Computed values

Bi2TeS2 (R-3m) by HSE06+D3 → average volume per atom 29.9 Å3/atom
Ga7Al7O18 (R32) by r²SCAN+rVV10 → elastic shear modulus 41 GPa, Young's modulus E 112 GPa
(001) ordered CuAlSe0.5S1.5 surface (C2) by r2SCAN → surface formation energy 0.56 J/m2
CeGdO3F (Cmme) by r2SCAN → K0 165 GPa
Li4Fe3CrO8 (Pmma), ion: Li, by: vacancy, directions: 1 by a search for hops corrected in HSE06 (with a learned potential, which alone relaxed some or all structures) → Li vacancy migration barrier along the lowest-energy path (HSE06) 0.18 eV
W32Mo2N35 (Cmmm) by r2SCAN → average volume per atom 11.5 Å3/atom
(0001) ordered Ta1.5Nb0.5S3 surface (P6322) by r²SCAN+rVV10 → surface formation energy 1.33 J/m2
GaTa52Se27 (I4), scheme: MBD-FI, parts: layers by HSE06+TS (on r²SCAN+D4's structures) → HSE06+TS exfoliation energy 17.0 meV/Å²
Ba8Pd15B (R3m) by r2SCAN → average volume per atom 22.1 Å3/atom
ordered Ge0.125Si0.875 (R-3m) by the study of doping limits (r²SCAN, against HSE06's band edges) → depth of the n-type pinning level below the bottom of the conduction band -1.44 eV
LaLu(CN2)3 (R3c) by an estimate of Ce³⁺'s light (r²SCAN+U ΔSCF and a learned potential's force constants) → estimated ΔE_Stokes(Ce³⁺) 0.12 eV, estimated FWHM of each of the two Ce³⁺ emission bands at 300 K 146 meV
ordered Li2Hg0.5Cd0.5SnS4 (P1) by r²SCAN+rVV10 → calculated bandgap 2.13 eV
In5Bi2Te (Cm) by r²SCAN+rVV10 → average volume per atom 29.0 Å3/atom
MnFeOsIr (P21/m) by r2SCAN → elastic shear modulus 116 GPa, Young's modulus E 296 GPa
MgSc6C2O6 (Fm-3m) by HSE06 → calculated bandgap 0.64 eV
YFe3GaB (P6/mmm), elements: metals by r2SCAN → energy cost of the most favourable interchange of two atoms of different species 1.19 eV